Q: What does MS-B86bl give for TiMn2O6 in P-31m, No. 162 (remark: not the ground state)?
A: The calculated largest eigenvalue gap in the neighborhood of the Fermi level is 1.555 eV and the calculated occupied-unoccupied gap is 1.555 eV.

Q: What does HSE06+D3(BJ) give for a neutral Se-on-S antisite in Ga4Se3S in Pmn21 (32-atom cell)?
A: The calculated largest eigenvalue gap in the neighborhood of the Fermi level is 1.994 eV and the calculated occupied-unoccupied gap is 1.994 eV.

Experimentally, Sn3O4 (P21/c) has a band gap of 2.46 eV (powder, nanostructure, UV-vis diffuse reflectance).
Q: What does HSE03 give for Zr(Sn) (6-fold site) in tritin tetraoxide (Sn3O4) in P21/c, No. 14 (8.33% Zr substitution)?
A: The calculated largest eigenvalue gap in the neighborhood of the Fermi level is 2.428 eV and the calculated occupied-unoccupied gap is 2.428 eV.

Task: estimate the r²SCAN+rVV10 result for Zr(Hf) (site 1 of 2) in HfTiS3Se in P-1, No. 2 (1-in-4 replacement) (remark: doubtful: the cells may differ in a second way, such as a distortion that only some of them made, so their differences needn't come from the stated change).
Answer: calculated largest eigenvalue gap in the neighborhood of the Fermi level 0.278 eV and calculated occupied-unoccupied gap 0.278 eV

Task: estimate the r²SCAN result for Li2HgBr4 in P-42m, No. 111.
Answer: calculated largest eigenvalue gap in the neighborhood of the Fermi level 2.600 eV and calculated occupied-unoccupied gap 2.600 eV

In the lab, SrTiO3 (I4/mcm) shows a band gap of 3.26 eV (perovskite, single crystal, 3 K, optical absorption).
Task: estimate the GGA-PBEsol result for antiferrodistortive strontium titanium oxide.
Answer: calculated largest eigenvalue gap in the neighborhood of the Fermi level 1.918 eV and calculated occupied-unoccupied gap 1.918 eV

As measured, undoped MgSe (zincblende, F-43m) has a band gap of 4.0 eV.
Task: estimate the GGA-PBEsol result for Pt substituting for Mg in wurtzite MgSe in P63mc (1 in 24) (remark: doubtful).
Answer: calculated largest eigenvalue gap in the neighborhood of the Fermi level 1.121 eV

Task: estimate the GGA-PBEsol result for a neutral Sb vacancy in LiScRhSb in F-43m (64-atom cell) (remark: doubtful: the moment doesn't fit the electron count, so bands are partly filled on this k-mesh).
Answer: calculated largest eigenvalue gap in the neighborhood of the Fermi level 0.767 eV and calculated occupied-unoccupied gap 0.000 eV